Computed values

TiSnO2Se (Pmm2, orthorhombic), P = 10 GPa
functional: HSE06 hybrid DFT
calculated band gap: 0.0 eV

SnSSe, sheet, +2% biaxial strain in its plane
functional: HSE06 hybrid DFT
remark: doubtful
ionization energy: 7.1 eV

Nb2TaZrN4 (P-6m2, hexagonal)
functional: rev-vdW-DF2
energy of formation: -1.5 eV/atom

GaIn2NSb2 (P3m1, trigonal)
functional: DFT (PBE)
elastic constant C33: 98.51 GPa
elastic constant C44: 19.88 GPa
Poisson's ratio (Hill average): 0.321
longitudinal speed of sound in a polycrystal: 3.603 km/s
transverse speed of sound in a polycrystal: 1.851 km/s
elastic Debye temperature: 205.8 K

Cr2Si (P-3m1)
functional: PET-OMat-S (machine-learned potential)
bulk modulus: 150 GPa

Al3B5P8 (P3m1, trigonal)
functional: PBE+D3(BJ)
volume: 15 Å³/atom

CuPdCo (P-3m1, trigonal), +0.75% biaxial strain parallel to (0001)
functional: DFT (PBEsol)
remark: doubtful
mean in-plane stress, positive in tension: 2.581 GPa

zinc-blende GaP (F-43m), +2% biaxial strain in the (110) plane
functional: GFN1-xTB (tight binding)
lowest optical phonon at the zone centre (negative if imaginary): 276.4 cm⁻¹

Pb2MoO5 (C2/m)
functional: DFT (PBE)
calculated band gap: 2.9 eV
measured: band gap 4.25 eV (single crystal, optical absorption edge)

CuPt-ordered InGaAs2 (R3m), +4.5% biaxial strain in the (0001) plane
functional: PBE+D3(BJ)
energy relative to the unstrained cell: 37.24 meV/atom
mean in-plane stress, positive in tension: 4.802 GPa

wurtzite CuI (P63mc)
functional: DFT (PBE)
lattice constant a: 4.288 Å
lattice constant c: 7.056 Å
density: 5.629 g/cm³
mean distance to the nearest neighbour: 2.631 Å
measured: a = 4.31 Å (β (wurtzite), high-temperature phase, stable 402-440 C, high-temperature X-ray diffraction); CuI (F-43m): density 5.63 g/cm³ (298 K)

W2Co2CuAl3 (Pmmm), +1.5% biaxial strain in the (100) plane
functional: DFT (PBE)
lattice constant a: 3.560 Å
lattice constant b: 4.062 Å
lattice constant c: 7.501 Å
density: 9.644 g/cm³
mean distance to the nearest neighbour: 2.562 Å
shortest distance from W to its first shell of neighbours: 2.546 Å

WCdMgGeO6 (R3, rhombohedral)
functional: r2SCAN meta-GGA
energy of formation: -2.0 eV/atom

SnGeSi2O8 (P3m1, trigonal)
functional: HSE06@PBE
calculated band gap: 5.0 eV

ReMoO6 (P4/nmm)
functional: DFT (PBE)
volume: 14 Å³/atom

Si5Ge3Sn2 (R3m, rhombohedral)
functional: MACE-MPA-0 (machine-learned potential)
volume: 24 Å³/atom

Cd4HgSe5 (I-4m2), +2% biaxial strain in the (100) plane
functional: r2SCAN meta-GGA
energy relative to the unstrained cell: 5.172 meV/atom
mean in-plane stress, positive in tension: 1.532 GPa

Nb2W (P-3m1, trigonal)
functional: DFT (PBE)
density of states within about 0.2 eV of the Fermi level: 0.947 states/eV per atom
mean Fermi velocity: 4.801 10⁵ m/s

Ba2BiIrO6 (Fm-3m)
functional: DFT (PBEsol)
volume: 15 Å³/atom

Na2ZnBr4 (Pnma), +0.8% biaxial strain in the (001) plane
functional: DFT (PBEsol)
longest distance from Na to its first shell of neighbours: 3.010 Å
strain normal to the (001) plane: -0.592 %

Ba2ZrTiO6 (P4mm), -3.6% biaxial strain in the (001) plane
functional: PBEsol+U
mean electron mass: 0.81 m_e

ZnMgO2 (P3m1, trigonal)
functional: HSE03
calculated smallest direct gap: 3.060 eV
measured: ZnMgO2 (alloy, P63mc): band gap 4.5 eV (film)

SnCd3Se2Te2 (P4mm)
functional: rev-vdW-DF2
energy of formation: -0.4 eV/atom

VHfO4 (P-4m2, tetragonal)
functional: HSE06 hybrid DFT
largest spin moment on one atom: 1.037 μB